Simulation summary

Crystal & Symmetry & Case & Functional & Remark & Result & measured \\
\hline
SnCdSe2 & P63mc & on the lattice of SnZnSe2 & DFT-HSE06 & - & calculated smallest direct gap 1.823 eV & - \\
2H-silicon & - & strained +4.5% in shear between [1-100] and [0001] & DFT-HSE06 & - & calculated smallest direct gap 1.594 eV; energy relative to the unstrained cell 6.837 meV/atom; shear stress 2.419 GPa & unstrained Si (diamond, Fd-3m): smallest direct gap 3.4 eV (approximate) \\
Ca$_{2}$CdIBr$_{5}$ & #8 & uniaxial [010] strain of +1.2% & r2SCAN+D3(BJ) & - & calculated smallest direct gap 3.425 eV & - \\
LiCdIrH6 & F-43m & - & DSH & - & calculated smallest direct gap 6.161 eV & - \\
zinc-blende beryllium oxide & - & biaxially strained by -1.5% in the (001) plane & DD-r2SCANH & - & calculated smallest direct gap 11.62 eV & unstrained BeO (wurtzite, P63mc): band gap 10.6 eV \\
RbBiS$_{2}$ & #160 & - & DFT-HSE06 & - & calculated smallest direct gap 2.397 eV & - \\
KIrTe$_{2}$ & #164 & - & DFT-HSE06 & - & calculated smallest direct gap 1.891 eV & - \\
MgZn$_{3}$Te$_{4}$ & #215 & biaxially strained by -3% in the (110) plane & DFT-HSE06 & - & calculated smallest direct gap 2.249 eV & unstrained MgZn3Te4 (alloy, F-43m): band gap 2.4 eV (UV-vis-NIR transmittance) \\
InGaAlAs3 & C2221 & - & GW (G0W0@r2SCAN) & - & calculated smallest direct gap 1.520 eV & - \\
Sn$_{4}$STe$_{3}$ & #12 & - & rev-vdW-DF2 & doubtful: the gap is so narrow that the bands may be crossed or inverted & calculated smallest direct gap 0.058 eV & - \\
Y$_{2}$Sc$_{3}$In$_{2}$N$_{7}$ & #160 & biaxially strained by -1.5% in the (0001) plane & DFT-HSE06 & - & calculated smallest direct gap 2.172 eV; energy relative to the unstrained cell 8.155 meV/atom; mean in-plane stress, positive in tension -7.114 GPa & - \\
RbNa2CuO2 & I4mm & on the lattice of KNa2CuO2 & r2SCANh & - & calculated smallest direct gap 3.413 eV & - \\
Rb2Sc2F4Br3Cl & I4mm & - & DFT-HSE06 & - & calculated smallest direct gap 5.196 eV & - \\
lead(IV) sulfide & #140 & at the lattice parameters of PbSe$_{2}$ & DFT-HSE06 & - & calculated smallest direct gap 1.258 eV & - \\
InGa$_{4}$As$_{3}$Sb$_{2}$ & #160 & - & HISS & doubtful & calculated smallest direct gap 0.377 eV & - \\
RbMgTlF4 & I4mm & -2.4% biaxial strain in the (001) plane & DFT-HSE06 & - & calculated smallest direct gap 5.163 eV & - \\
B$_{3}$As$_{2}$Sb & #44 & biaxially strained by -1.2% in the (010) plane & DFT-HSE06 & - & calculated smallest direct gap 1.896 eV & - \\
ScInAlN$_{3}$ & #156 & biaxially strained by +1% in the (0001) plane & RS-DDH & - & calculated smallest direct gap 3.299 eV & - \\
aluminum monoxycarbide & #122 & - & DFT-HSE06 & - & calculated smallest direct gap 3.300 eV & - \\
HfTiN$_{2}$S & #107 & - & DFT-HSE06 & - & calculated smallest direct gap 1.722 eV & - \\
HgP$_{2}$ & #33 & uniaxial [001] strain of -1.5% & r2SCAN+D4+SOC & - & calculated smallest direct gap 1.689 eV & - \\
InGaS$_{2}$ & #31 & ε = -2.4% along [010], all other strain components zero & DFT-HSE06 & - & calculated smallest direct gap 2.878 eV & - \\
In3GaSe3S & Cm & +1.5% uniaxial strain along [001], other dimensions held & DFT (LDA) & - & calculated smallest direct gap 0.300 eV & - \\
germanium-III & - & strained +2.25% in shear between [110] and [001] & DFT-HSE06 & - & calculated smallest direct gap 0.950 eV; energy relative to the unstrained cell 1.836 meV/atom; shear stress 1.261 GPa & - \\